CdZnC4N4S4 (I-4): theory against experiment

Lattice constant c: calculated: DFT (PBEsol) 4.681 Å | measured: 4.376 Å (X-ray diffraction)
Lattice constant a: calculated: DFT (PBEsol) 11.03 Å | measured: 11.135 Å (X-ray diffraction)